Computed values

rock-salt germanium selenide (Fm-3m), external pressure of 1 GPa by PBE => cell volume per atom 22.3 A^3/atom [measured: GeSe (Pnma) at ambient pressure: volume = 22.91 Å³/atom (diffraction)]
Tb9V3RePd (Pm) by PBE => cell volume per atom 25.1 A^3/atom